First-principles data

We ran PW91 on the (110) surface of B2 ScAg (Pm-3m) (7.2 Å film) and found that its WF is 3.54 eV. When the (100) surface of Ti2CSi (Pmn21) (8.9 Å film) is calculated with DFT-PBE, the WF is 3.84 eV. When the (010) surface plane of PbSi₂Ge₃ (No. 44) (t_film = 18.4 Å) is calculated with AM05, the WF is 4.53 eV. When the (100) surface of Ga2AlNAs2 (I-4m2) (7.6 Å film) is calculated with DFT-PBE, the WF is 4.74 eV. When the (100) surface of Mg2SnSiN4 (I-4) (11.8 Å film) is calculated with WC, the WF is 5.16 eV. We ran optB88-vdW on a neutral missing tellurium atom (VTe) (site 2 of 3) in a sheet of ordered BiSbS₁.₅Te₁.₅ (supercell size: 20 atoms) (remark: doubtful) and found that its WF is 5.54 eV. We ran DFT-PBEsol on a (100) film of AlCu (~11 Å thick, outermost Al replaced by Ti) and found that its WF is 4.14 eV. When the (101̄0) surface plane of NiAs-type SnCu (No. 194) (t_film = 7.1 Å) is calculated with DFT-PBEsol, the WF is 4.24 eV. We ran optB88-vdW on the (100) surface plane of Mo₄Re (No. 12) (t_film = 12.7 Å) and found that its WF is 3.85 eV. We ran DFT-PBE on the (110) surface plane of Li₂AgSn (No. 225) (t_film = 6.9 Å) and found that its WF is 3.91 eV. We ran DFT-PBEsol on the (10-10) surface of NiFe (R-3m) (5.8 Å film) and found that its WF is 4.65 eV. We ran rSCAN on the (100) surface plane of ordered Hf₀.₅Ti₀.₅Si (No. 31) (t_film = 3.7 Å) and found that its WF is 4.26 eV. When a sheet of graphite (C) (No. 194) (number of layers: 5) is calculated with DFT (LDA) (remark: doubtful), the WF is 4.67 eV. In the lab, C (graphene, P63/mmc) shows a work function of 4.34 eV (monolayer, film). When the (010) surface of TaMo4 (Fmmm) (8.9 Å film) is calculated with DFT (LDA), the WF is 4.89 eV. When the (100) surface plane of MnP-type NiSi (t_film = 5.1 Å) is calculated with DFT-PBEsol, the WF is 4.77 eV. When NiSi (Pnma) is measured, the work function is 4.84 eV (approximate value). When a sheet of Ge₂PbC₃ (No. 156) (number of layers: 2) is calculated with rev-vdW-DF2 (remark: doubtful), the WF is 4.25 eV. We ran DFT-PBEsol on a (001) film of LaC₂ (~13 Å thick, outermost C replaced by I) and found that its WF is 2.86 eV. We ran DFT-PBE on the (110) surface of Ru2CoNi (Pmmm) (6.3 Å film) and found that its WF is 5.03 eV. We ran LAK on the (100) surface of β-SbO2 (C2/c) (8.7 Å film) and found that its WF is 7.05 eV. When the (001) surface plane of rutile WO₂ (No. 136) (t_film = 6.7 Å) is calculated with DFT-PBE, the WF is 3.93 eV. Measurements on WO2 (P21/c) find a work function of 4.95 eV. When the (001) surface plane of ZrNb (No. 11) (t_film = 22.6 Å) is calculated with DFT-PBEsol, the WF is 3.45 eV. We ran DFT-PBE on the (010) surface plane of HfMoSi (No. 62) (t_film = 6.9 Å) and found that its WF is 3.96 eV. When the (110) surface plane of fluorite-type LuH₂ (t_film = 14.2 Å) is calculated with revPBE+D3(BJ), the WF is 1.79 eV. We ran r2SCAN+rVV10 on the (112̄0) surface plane of PtCoO₂ delafossite (t_film = 5.7 Å) and found that its WF is 5.12 eV. We ran LAK on the (001) surface plane of FeSi-type RuSi (No. 198) (t_film = 9.4 Å) and found that its WF is 4.55 eV. When the (112̄0) surface plane of WP (No. 187) (t_film = 4.8 Å) is calculated with PW91, the WF is 4.51 eV. We ran DFT-PBEsol on the (10-10) surface of NbCrGe (P-62m) (17.4 Å film) (remark: doubtful) and found that its WF is 4.39 eV. We ran AM05 on a (110) film of MoCoSi (slab thickness of about 8 Å, indexed in the ordered cell, Co atoms nearest the surface replaced with Pt) and found that its WF is 4.73 eV. When the (100) surface plane of RuNiAl₃ (No. 107) (t_film = 9.2 Å) is calculated with DFT-PBE, the WF is 4.19 eV. We ran DFT (LDA) on the (100) surface of Mg3Zn2O5 (C2/m) (8.6 Å film) and found that its WF is 5.08 eV. When the (110) surface plane of PdNiGeSi (No. 25) (t_film = 4.6 Å) is calculated with DFT (r2SCAN), the WF is 4.73 eV. When the (001) surface plane of FeSi-type RhSn (t_film = 5.1 Å) is calculated with optB88-vdW, the WF is 4.61 eV.